DFT results

DFT (r2SCAN) predicts that NbVO4 in I4_1md, tetragonal has a largest spin moment on one atom of 1.719 μB.
HSE06+D3(BJ) predicts that CsVBr3 in P63/mmc (+1.5% biaxial strain in the (10-10) plane) (remark: not the ground state) has a largest spin moment on one atom of 2.558 μB. Experiment gives unstrained CsVBr3 (P63/mmc) an ordered moment of 1.87 μB (for V, neutron diffraction).
PBE+U gives Y3Sb3V2O14 in C2, monoclinic a largest spin moment on one atom of 2.710 μB.
SCAN predicts that Y2Mn2O7 in Fd-3m, cubic (+1.5% (001) biaxial strain) has a largest spin moment on one atom of 2.805 μB.
PBE+U gives Cu2CrP2O8 in P-1, triclinic a largest spin moment on one atom of 3.720 μB.
DFT (PBE) predicts that CaMnTe2 in C2/m, monoclinic has a largest spin moment on one atom of 4.258 μB.
PBE+U gives CaMn2V2O7 in Cmc2_1, orthorhombic a largest spin moment on one atom of 4.570 μB.
PBE+U predicts that LiCuCrF6 in P4_2nm, tetragonal has a largest spin moment on one atom of 2.900 μB.
DFT (PBEsol) gives VSe in Cmcm, orthorhombic a largest spin moment on one atom of 2.079 μB.
WC gives MnBr2 in C2/m, monoclinic a largest spin moment on one atom of 4.279 μB. As measured, MnBr2 (trigonal, P-3m1) has an ordered moment of 5 μB (for Mn, 1.35 K).
PBE+U gives SbVO4 in I4_1md, tetragonal a largest spin moment on one atom of 1.890 μB.
hybrid DFT (HSE06) gives Ca2TiVO6 in P4/mmm, tetragonal (at a pressure of 3 GPa) (remark: doubtful) a largest spin moment on one atom of 0.773 μB.